Compound, Symmetry, System, Theory, Result, experiment
Ba3O9Ti2Zr, Amm2, at p = 3 GPa, HSE06, calculated bandgap 3.55 eV, -
Mn3NiPt4, Cmmm, +3.6% axial strain in the [100] direction, GGA-PBEsol, volume 13.8 Å³/atom, -
Ni4S4Ti, I-42m, -, PBEsol+DMFT, calculated bandgap 0.00 eV, -
Ag3Ba3CaPd3Sr2, C2, ε_biax = -2% in the (100) plane, TM, DOS near E_F (about ±0.4 eV) 0.532 states/eV per atom, -
body-centered cubic Sn, -, -, mBEEF, DOS near E_F (about ±0.2 eV) 0.541 states/eV per atom; avg. Fermi velocity v_F 15.86 10⁵ m/s, -
C3GeSi3Sn, P3m1, -3% axial strain in the [0001] direction, GFN1-xTB (tight binding), DOS near E_F (about ±0.4 eV) 0.070 states/eV per atom; strain energy 10.50 meV/atom; stress along the uniaxial loading direction (positive for tension) -8.049 GPa, -
Pt3S5Se5Zr2, P3m1, -, HSE06+D3(BJ), calculated minimum direct band gap 0.896 eV, -
CuNbO3, P21/c, ε_biax = +1.6% in the (100) plane, HSE06, calculated minimum direct band gap 1.850 eV; median energy of optical excitations 5.986 eV, "unstrained CuNbO3 (C2/m): smallest direct gap = 2.09 eV (powder, diffuse reflectance)"